First-principles data

At the GGA-PBEsol level, Ba3Zn2Sb4 (C2/m) shows a calculated energy band gap of 0.00 eV. At the r²SCAN level, Au1 Ir4 Pd1 Zn6 (I4/mmm) (uniaxial [001] strain of +2%) shows a calculated energy band gap of 0.00 eV. Measurements on MoAs2 (C2/m) find a band gap of 0 eV (a metal, no gap). According to r²SCAN, molybdenum diarsenide (MoAs2) (C2/m) has a calculated energy band gap of 0.00 eV. At the HSE level, Ga3 Ir2 Pd1 (P4/mmm) (+1.5% shear deformation between [100] and [001]) shows a calculated energy band gap of 0.00 eV. According to LDA, Sc4InGeC2 (P-6m2) has a calculated energy band gap of 0.00 eV. At the vdW-DF-C09 level, Ag2 Br2 Cl4 In1 Li1 (P1) (keeping the Na2LiInBr2Cl4 lattice) shows a calculated energy band gap of 1.42 eV. According to GAM, Br1 Ca4 Cl1 P2 (P2/m) has a calculated energy band gap of 1.84 eV. At the DD-r2SCANH+SOC level, Cs1 F2 I1 (P6_3/mmc) shows a calculated energy band gap of 6.05 eV. At the HSE level, LiIrS2 (P-3m1) shows a calculated energy band gap of 2.20 eV. As measured, unstrained HfO2 (monoclinic, P21/c) has a band gap of 5.8 eV. According to HISS+SOC, baddeleyite-type hafnium oxide (+1.5% shear deformation between [100] and [010]) has a calculated energy band gap of 6.52 eV. According to HSE, Br2 Cl2 K1 Rb1 Tl2 (P2/m) has a calculated energy band gap of 4.28 eV. Experiment gives unstrained ZnS (F-43m) a band gap of 3.7 eV (295 K, optical transmission). At the HSEsol level, 15R-zinc sulfide (biaxially strained by +4.5% in the (0001) plane) (remark: doubtful: a label or description may not fit the structure that was computed) shows a calculated energy band gap of 2.86 eV. According to HSE, Au1 Ni1 Pb2 (P-3m1) (biaxially strained by -2.4% in the (10-10) plane) has a calculated energy band gap of 0.00 eV. At the r²SCAN level, Cd2 Si1 Te4 (I-42m) (keeping the Mg2SiTe4 lattice) shows a calculated energy band gap of 1.86 eV. At the HSE level, Nb3 O8 W1 (Pm-3m) shows a calculated energy band gap of 0.00 eV. Measurements on unstrained PbSe (rocksalt, Fm-3m) find a band gap of 0.26 eV (direct). According to rVV10, rock-salt lead selenide (biaxially strained by -0.5% in the (110) plane) has a calculated energy band gap of 0.31 eV. According to HSE, Au2 Nb3 (I4/mmm) ((001) biaxial strain, ε∥ = +2.4%, ε⊥ = 0) has a calculated energy band gap of 0.00 eV. According to HISS, TaW4Mo (P-3m1) has a calculated energy band gap of 0.00 eV. According to BEEF-vdW, Ga1 Ge1 Mn1 (P4/nmm) (uniaxial [100] strain of -2.4%) has a calculated energy band gap of 0.00 eV. According to DD-RSH-CAM, Li4Cl3Br (Pm-3m) has a calculated energy band gap of 9.01 eV. According to SOGGA11-X, Cs1 H2 I4 Na1 (I422) has a calculated energy band gap of 5.44 eV. At the PBEsol+SOC level, Al5 W1 (R32) shows a calculated energy band gap of 0.00 eV. According to AM05, Cd2 Mg1 O6 W1 (R3) has a calculated energy band gap of 2.45 eV. According to DD-RSH-CAM, Ca1 S4 Se1 Zn4 (R3m) has a calculated energy band gap of 3.19 eV. At the mTASK level, Ac1 O6 Sc1 Se1 (P312) (keeping the AcScTeO6 lattice) shows a calculated energy band gap of 3.73 eV. At the GGA-PBEsol level, Be5STe4 (Imm2) shows a calculated energy band gap of 1.45 eV. According to DD-r2SCANH, Cs1 H1 O1 (Cmc2_1) has a calculated energy band gap of 7.47 eV. At the HISS level, Ca1 F6 Mn1 (R-3) (biaxially strained by +1.5% in the (0001) plane) shows a calculated energy band gap of 6.80 eV. According to HSE, Be3 Cd2 S1 Te4 (Cm) has a calculated energy band gap of 1.97 eV. At the rSCAN level, Hg3 Mg1 S2 Te2 (R3m) (biaxially strained by +1% in the (0001) plane) shows a calculated energy band gap of 0.00 eV. At the RS-DDH level, Br6 Pb2 Sn1 (R-3m) (at 3 GPa) shows a calculated energy band gap of 3.04 eV. At the r²SCAN level, Ag5 Sn1 (R32) (keeping the Pd5Sn lattice) shows a calculated energy band gap of 0.00 eV.